| compound | space group | system | observed | functional | remark | result |
|---|---|---|---|---|---|---|
| tetragonal Pb4CGe3 | P-4m2 | biaxially strained by +3% in the (001) plane | - | rev-vdW-DF2 | - | mean atomic volume 30.4 Å³ per atom |
| rhombohedral Cd4Zn3S6Se | R3m | biaxially strained by +1% in the (0001) plane | - | HSE06 hybrid DFT | without LO-TO splitting | ω_max(Γ) 328 cm^-1 |
| YLaRu2Sn2 | P4mm | - | - | MACE-MPA-0 (machine-learned potential) | - | Hill shear modulus 31.15 GPa; aggregate Young's modulus Y (VRH) 80.38 GPa; c11 118.3 GPa; c12 46.58 GPa; c13 40.02 GPa; c33 91.08 GPa |
| tetragonal Sc2InAlC | P4/mmm | - | - | GGA-PBEsol | - | bulk modulus 111 GPa |
| rhombohedral BaCuGa2 | R-3m | - | - | GGA-PBEsol | - | mean atomic volume 23.0 Å³ per atom |
| wurtsalt ZnZrN2 | - | biaxially strained by -1.5% in the (0001) plane | - | r2SCAN meta-GGA | - | mean atomic volume 12.0 Å³ per atom |
| monoclinic In2O3 | C2/m | under uniaxial strain of +3% in the [100] direction, other dimensions fixed | - | PET-OMAD-S (machine-learned potential) | - | lowest zone-center optical phonon frequency (negative if imaginary) 47.20 cm^-1 |
| trigonal Mn3HgSe2Te2 | P3m1 | - | - | PBEsol+SOC | not the ground state | N(E) within ~0.2 eV of EF 0.290 states/eV per atom; highest spin magnetic moment among all atomic sites 4.360 μ_B; maximum on-site orbital magnetic moment (absolute value) 0.026 μ_B |
| tetragonal RbCaH2F | P4/mmm | [100] axis strained uniaxially by +1.6% | - | N12 | - | εs 13.4 |
| hexagonal MoP | P-6m2 | - | - | GGA-PBEsol | - | ρλ figure of merit for basal-plane transport 12.55 10⁻¹⁶ Ω m²; (ρλ)_c 9.042 10⁻¹⁶ Ω m² |
| chalcopyrite-type CuPN2 | - | [110] axis strained uniaxially by +2.25% | - | GGA-PBEsol | - | strain energy per atom 3.808 meV per atom; tension-positive uniaxial stress 5.761 GPa |
| ZnSe | Fm-3m | - | ZnSe (F-43m): volume = 22.55 Å³/atom (diffraction) | mBEEF | - | mean atomic volume 19.3 Å³ per atom |
| tetragonal Ga4SnSb2Te | I-42m | - | - | PET-OMAD-S (machine-learned potential) | - | Hill shear modulus 24.00 GPa; aggregate Young's modulus Y (VRH) 61.27 GPa; c11 67.19 GPa; c12 35.86 GPa; c13 34.57 GPa; c33 66.37 GPa |
| scheelite-type CaMoO4 | - | [110] axis strained uniaxially by +3% | - | r2SCAN meta-GGA | - | lowest zone-center optical phonon frequency (negative if imaginary) 117.0 cm^-1 |
| tetragonal ordered KBaAs0.5P0.5 | P-4m2 | - | - | r2SCAN meta-GGA | - | highest Γ-point phonon frequency of the simulation cell 190.9 cm^-1; ΔE_mix vs. F-43m KBaP and F-43m KBaAs 1.400 meV per atom |
| monoclinic Ba2BiSbO6 | C2/m | - | - | GGA-PBEsol | - | ΔEf -2.11 eV/atom |
| monoclinic ordered MgSe0.75Te0.25 | Cm | - | - | r2SCAN meta-GGA | - | unit cell dimension a 15.80 Å; lattice parameter b 4.314 Å; cell length c 7.456 Å; density 3.417 g/cc; average nearest-neighbor distance ⟨dNN⟩ 2.603 Å; β (conventional cell) 118.0 ° |
| rhombohedral LiAuH2 | R-3m | [11-20] axis strained uniaxially by -2% | - | GGA-PBEsol | - | strain energy per atom 0.782 meV per atom; tension-positive uniaxial stress -1.082 GPa |
| tetragonal SrAg2P4 | I4/mmm | - | - | PET-MAD-S 1.6 (machine-learned potential) | - | mean atomic volume 22.0 Å³ per atom |
| monoclinic ordered In0.25Al0.5Ga0.25As0.25Sb0.75 | Pm | - | - | DFT-LDA | doubtful: it includes the strain energy of another functional's geometry | ΔE_mix vs. Pm InAl3AsSb3 and Pm InGa3AsSb3 -10.08 meV per atom |
| tetragonal Ba3CuN2O | P4/mmm | - | - | GGA-PBEsol | - | N(E) within ~0.2 eV of EF 0.473 states/eV per atom; Hill shear modulus 28.36 GPa; aggregate Young's modulus Y (VRH) 74.90 GPa; c11 106.0 GPa; c12 43.58 GPa; c13 45.70 GPa |
| BaCuSi | P63/mmc | - | - | vdW-DF3-opt2 | - | mean atomic volume 24.7 Å³ per atom |
| Ta2Pd | Fmmm | - | - | vdW-DF3-opt1 | - | lowest zone-center optical phonon frequency (negative if imaginary) 85.11 cm^-1 |
| orthorhombic Ni5Ag3 | Cmmm | - | - | GGA-PBEsol | - | bulk modulus 174 GPa |
| hexagonal Ru2Ir | P-6m2 | - | - | HISS | - | mean atomic volume 13.3 Å³ per atom |
| monoclinic TlZnInI2Br4 | C2 | - | - | TM | doubtful: the cell isn't fully relaxed | mean atomic volume 34.3 Å³ per atom |
| hexagonal MgRh5 | P-62m | - | - | PET-OMat-S (machine-learned potential) | - | mean atomic volume 14.4 Å³ per atom |
| tetragonal Co2PtPdSi2 | P4mm | [110] axis strained uniaxially by +2.25% | - | HSE06 hybrid DFT | - | mean atomic volume 12.5 Å³ per atom |
| monoclinic ordered PtSe0.75S1.25 | Pm | - | - | rVV10 | - | Hill shear modulus 22.82 GPa; aggregate Young's modulus Y (VRH) 59.25 GPa; highest Γ-point phonon frequency of the simulation cell 318.2 cm^-1; ΔE_mix vs. R-3m PtS2 and R-3m PtSe2 5.131 meV per atom; isotropic Poisson ratio (VRH) 0.298 |
| tetragonal Ti2Ta5Mo | I4/mmm | - | - | r2SCAN meta-GGA | - | N(E) within ~0.2 eV of EF 1.459 states/eV per atom |
| rhombohedral CdTiO3 | R3c | - | CdTiO3 (Pna21): volume = 11.03 Å³/atom (diffraction) | optB88-vdW | - | mean atomic volume 11.6 Å³ per atom |
| rhombohedral Hg4Zn3Se2Te5 | R3m | biaxially strained by +1.6% in the (11-20) plane | - | GGA-PBEsol | - | mean atomic volume 30.5 Å³ per atom |